Crystal & Space group & System & Functional & Remark & Result & experiment \\
\hline
In2Al5GaO12 & P1 & - & DFT (PBEsol) & - & calculated energy gap 2.6 eV & - \\
willemite-II Si$_{3}$N$_{4}$ & - & substitutional C impurity at the N site (C$_{\mathrm{N}}$), with 6.25% carbon & DFT (PBE) & doubtful & total spin moment m$_{s}$ of the cell 1 Bohr magnetons; maximum local spin moment 0.376 Bohr magnetons & - \\
Hf$_{2}$Ti$_{2}$CN$_{3}$ & R$\bar{3}$m, rhombohedral & substitutional P impurity at the N site (P$_{\mathrm{N}}$) (next to 3 Hf and 3 Ti), with 16.7% phosphorus & DFT (PBEsol) & - & density of states within about 0.4 eV of the Fermi energy 0.325 states/eV per atom & - \\
W4Se7Te & Cm & neutral W vacancy (site 4 of 4), 24-atom cell, from the pure elements & vdW-DF-cx & doubtful: it includes the strain energy of another functional's geometry & defect formation energy 3.5 eV & - \\
GaSe & - & Zn substituting for Ga in a sheet, 1 in 18 & DFT (PBE) & - & energy of substitution 0.9 eV & - \\
L12 Pd$_{3}$Fe & - & neutral Fe-on-Pd antisite defect (Fe$_{\mathrm{Pd}}$), 32-atom supercell, Fe-rich conditions & SevenNet-l3i5 (machine-learned potential) & - & defect formation energy 0.4 eV & - \\
SrCuNiAs$_{2}$ & I$\bar{4}$m2, tetragonal & substitutional Bi impurity at the As site (Bi$_{\mathrm{As}}$), on 1 of 10 sublattice sites & DFT (PBEsol) & - & density of states within about 0.4 eV of the Fermi energy 0.424 states/eV per atom & - \\
TiNbO$_{4}$ & Cmmm, orthorhombic & - & DFT (PBEsol) & - & net magnetic moment μ 0.0 μB per atom & - \\
TiSiO$_{4}$ & Cmmm, orthorhombic & (100) facet, 12.6 Å thick layer & r2SCAN meta-GGA & - & EA 6.3 eV & - \\
GaTa$_{4}$Se$_{8}$ & F$\bar{4}$3m, cubic & - & DFT (PBEsol) & doubtful & density of states within about 0.4 eV of the Fermi energy 0.405 states/eV per atom & - \\
HfGeO$_{4}$ & Cmmm, orthorhombic & - & DFT-LDA & - & average volume per atom 11 Å³ per atom & HfGeO4 (I41/a): volume = 10.34 Å³/atom (diffraction) \\
LiZn & - & (111) film, t ≈ 14 Å, outermost Li atoms replaced with Pd & DFT (PBEsol) & - & workfunction 4.7 eV & - \\
PdNi & R-3m & (10-10) surface, 6.2 Å film & DFT (PBE) & - & mean distance to the closest neighbouring atom 2.500 angstrom; geometric slab thickness excluding atomic radii 5.058 angstrom; separation of the closest pair of atoms 2.396 angstrom & - \\
WMoS$_{4}$ & Pm, monoclinic & sheet, thickness of 2 layers & PBE+D3(BJ) & doubtful & ionization energy 5.4 eV & - \\
LaFeO$_{3}$ & R$\bar{3}$c, rhombohedral & - & r2SCAN meta-GGA & - & density of states within about 0.4 eV of the Fermi energy 0.333 states/eV per atom; electron spin polarization in an energy window around E$_{F}$ -39.99 %; maximum local spin moment 3.541 Bohr magnetons & LaFeO3 (Pnma): ordered moment = 4 μB (for Fe, 290 K, neutron powder diffraction) \\
Na$_{3}$LiF$_{4}$ & Pm$\bar{3}$m, cubic & - & SevenNet-0+D3(BJ) (machine-learned potential) & - & average volume per atom 11 Å³ per atom & - \\
In$_{4}$PAs$_{3}$ & R3m, rhombohedral & neutral As-site vacancy (V$_{\mathrm{As}}$) (site 3 of 3), pure-element reservoirs, 32-atom supercell & r2SCAN meta-GGA & - & defect formation energy 2.8 eV & - \\
BaSrSnTiO6 & Pmm2 & - & rigid-ion Morse (force field) & doubtful & Hill-averaged shear modulus G$_{H}$ 90.86 GPa; modulus of elasticity (Hill average) 229.1 GPa; max. Γ phonon freq. (computed cell) 751.4 cm⁻¹; Poisson's ratio from the Hill-averaged bulk and shear moduli 0.261; longitudinal acoustic velocity (polycrystalline average) 6.737 km s⁻¹; polycrystalline transverse sound velocity 3.832 km s⁻¹ & - \\
fluorite-type LaH$_{2}$ & - & (110) facet, 4.0 Å thick layer & revPBE+D3(BJ) & - & calculated energy gap 0.0 eV & bulk LaH2 (Fm-3m): band gap = 0 eV (metallic, no gap) \\
Bi$_{4}$TeSe & P$\bar{3}$m1, trigonal & - & r2SCAN meta-GGA & - & density of states within about 0.4 eV of the Fermi energy 0.428 states/eV per atom & - \\
InGaAsSb & R3m & (11-20) surface, 6.6 Å film & PW91 & doubtful: it includes the strain energy of another functional's geometry & γ$_{surf}$ 0.5 J m-2 & - \\
3C-AlN & - & (110) facet, 15.5 Å thick layer & r2SCAN meta-GGA & - & ionization energy 5.8 eV & AlN (P63mc): ionisation energy = 9.5 eV (air-exposed epitaxial film, unchanged after sputter and anneal, synchrotron ARUPS) \\
2H-PbI2 & P-3m1 & sheet, 3 layers & HSE06@PBE & - & calculated energy gap 3.0 eV & bulk PbI2 (hexagonal, P-3m1): band gap = 2.3 eV (300 K, direct) \\
InGaS$_{3}$ & R3c, rhombohedral & (11$\bar{2}$0) facet, 6.4 Å thick layer & DFT (PBEsol) & - & ionization energy 6.2 eV & - \\